First-principles data

SeS2 (C2, monoclinic), +1.5% [010] uniaxial strain
functional: rev-vdW-DF2
remark: doubtful: it relaxed to a cell whose proportions differ from the given one's by over 8%
volume: 24.5 Å³/atom

TaNbMo3 (I4mm)
functional: DFT-HSE06
volume: 16.3 Å³/atom

SnSTe (I2_12_12_1, orthorhombic), -1% [100] uniaxial strain
functional: DFT-PBEsol
volume: 32.7 Å³/atom

ordered Cd0.2Hg0.2Zn0.6S0.6Te0.4 (Cm, monoclinic)
functional: PET-OMat-S (machine-learned potential)
volume: 26.0 Å³/atom

Pt3Ni2Au (P4/mmm), at 5 GPa
functional: DFT-r2SCAN
remark: doubtful
volume: 13.9 Å³/atom

NaCuHgSnS4 (I-4, tetragonal)
functional: DFT-PBEsol
volume: 23.4 Å³/atom

Hf2ZrS2Se4 (C2/m, monoclinic), -3% (001) biaxial strain
functional: HSE06+D3(BJ)
volume: 22.0 Å³/atom

GaAl2P2Sb (I-4m2, tetragonal)
functional: TM
volume: 22.9 Å³/atom

antiperovskite Ca3SnO (Pm-3m)
functional: r²SCAN0
volume: 22.3 Å³/atom
expt.: volume = 22.59 Å³/atom (diffraction)

Sc2AgGa (Fm-3m)
functional: OFR2
volume: 19.0 Å³/atom

MgCd3SSe3 (R3m)
functional: DFT-PBEsol
volume: 26.7 Å³/atom

CaZn3SSe3 (P3m1, trigonal)
functional: DFT-r2SCAN
volume: 24.5 Å³/atom

Al2Se3 (Imm2, orthorhombic)
functional: PET-MAD-S 1.6 (machine-learned potential)
volume: 25.3 Å³/atom
expt.: Al2Se3 (Cc): volume = 24.63 Å³/atom (diffraction)

ordered In0.25Ga0.75As (Amm2, orthorhombic)
functional: mBEEF
volume: 24.2 Å³/atom

Cs2Ag2TiS4 (C222)
functional: DFT-PBEsol
volume: 26.7 Å³/atom
expt.: Cs2Ag2TiS4 (P42/mcm): volume = 27.35 Å³/atom (153 K, diffraction)

Ca4NiPt3Ga2 (Cm, monoclinic)
functional: DFT-r2SCAN
volume: 20.7 Å³/atom

YRuIr (Imma, orthorhombic), -1.5% (001) biaxial strain
functional: DFT-r2SCAN
volume: 17.6 Å³/atom

Fe3Pt3Sb2As (P-6)
functional: DFT-PBEsol
volume: 17.0 Å³/atom

HfZr5N6 (P-6m2)
functional: HISS
volume: 11.8 Å³/atom

Sc2Cu3Zn (P-3m1)
functional: DFT-HSE06
volume: 15.9 Å³/atom

ordered CuIn0.5Ga0.5S2 (I-4, tetragonal)
functional: PET-MAD-S 1.6 (machine-learned potential)
volume: 22.4 Å³/atom

Ba2Zn2SiAl (P-6m2, hexagonal)
functional: PET-MAD-S 1.6 (machine-learned potential)
volume: 28.2 Å³/atom

ordered BeZnS0.5Te1.5 (Pm, monoclinic)
functional: DFT-r2SCAN
volume: 23.3 Å³/atom

NbOI2 (C2/m)
functional: rVV10
volume: 27.5 Å³/atom